DFT results

According to PET-MAD-S 1.6 (machine-learned potential), tungsten molybdenum silicide (WMoSi4) [Cmmm] has a V/N of 13.3 Å³ per atom. At the DFT (PBEsol) level, rock-salt MgS [Fm-3m] shows a V/N of 17.4 Å³ per atom. As measured, MgS (Fm-3m) has a volume of 17.61 Å³/atom (diffraction). According to DFT (PBE), γ-TiCu [P4/nmm] (under 4.5 GPa) has a V/N of 14.0 Å³ per atom. When TiCu (P4/nmm) at ambient pressure is measured, the volume is 14.22 Å³/atom (diffraction). According to DFT-LDA, silver hydride (Ag2H) [P-3m1] has a V/N of 11.6 Å³ per atom. According to DFT-LDA, Al3PSb2 [Imm2] has a V/N of 25.3 Å³ per atom. According to DFT (PBE), cubic cadmium(II) fluoride has a V/N of 13.8 Å³ per atom. In experiments on CdF2 (Fm-3m), the volume is 13.03 Å³/atom (diffraction). At the DFT (PBEsol) level, NbTiMo2 [Cmmm] shows a V/N of 15.8 Å³ per atom. At the r2SCAN+D3(BJ) level, zinc-blende CdTe [F-43m] shows a V/N of 34.7 Å³ per atom. As measured, it has a volume of 34.01 Å³/atom (diffraction). At the MACE-MPA-0 (machine-learned potential) level, bcc tungsten (-1% biaxial strain parallel to (111)) shows a V/N of 15.8 Å³ per atom. Experiment gives unstrained W (Im-3m) a volume of 15.85 Å³/atom (diffraction). According to DFT (PBEsol), rhombohedral aluminium carbide (under 4 GPa) has a V/N of 11.2 Å³ per atom. As measured, Al4C3 (R-3m) at ambient pressure has a volume of 11.42 Å³/atom (diffraction). At the PBE+rVV10L level, SrGa2 [P6/mmm] shows a V/N of 25.9 Å³ per atom. According to DFT-LDA, Ti2CGe MAX phase has a V/N of 12.7 Å³ per atom. At the DFT-LDA level, shandite-type Ni3Pb2Se2 [R-3m] shows a V/N of 17.4 Å³ per atom. In the lab, Ni3Pb2Se2 (R-3m) shows a volume of 18.59 Å³/atom (diffraction). According to DFT (PBEsol), strontium [Fm-3m] has a V/N of 51.9 Å³ per atom. As measured, Sr (Fm-3m) has a volume of 56.32 Å³/atom (diffraction). At the vdW-DF level, Cu3Au-type Pd3Pb shows a V/N of 18.8 Å³ per atom. Measurements on it find a volume of 16.16 Å³/atom (diffraction). At the DFT (PBEsol) level, B2 AuZn shows a V/N of 15.3 Å³ per atom. In the lab, it shows a volume of 15.48 Å³/atom (diffraction). According to DFT (PBEsol), TiTaSi2 [P4/mmm] has a V/N of 14.7 Å³ per atom. According to Stillinger-Weber (force field), mercury zinc selenide (HgZnSe2) [R3m] has a V/N of 25.3 Å³ per atom. According to PET-OMAD-S (machine-learned potential), half-Heusler LuNiSb [F-43m] has a V/N of 19.9 Å³ per atom. When it is measured, the volume is 20.04 Å³/atom (diffraction). At the DFT (PBEsol) level, NiSi2 [Fm-3m] (-0.75% uniaxial strain along [001]) shows a V/N of 13.0 Å³ per atom. Measurements on unstrained NiSi2 (Fm-3m) find a volume of 13.17 Å³/atom (diffraction). At the Stillinger-Weber (force field) level, coloradoite (mercuric telluride) (under 4 GPa) shows a V/N of 31.0 Å³ per atom. Experiment gives HgTe (F-43m) at ambient pressure a volume of 34.01 Å³/atom (diffraction). According to vdW-DF-cx, CuIr intermetallic [P4/mmm] has a V/N of 13.1 Å³ per atom. At the DFT (PBEsol) level, Na3As-type lithium phosphide shows a V/N of 14.3 Å³ per atom. Experiment gives it a volume of 14.63 Å³/atom (167 K, diffraction). According to PET-MAD-S 1.6 (machine-learned potential), Ta2WCN2 [P-6m2] has a V/N of 10.8 Å³ per atom.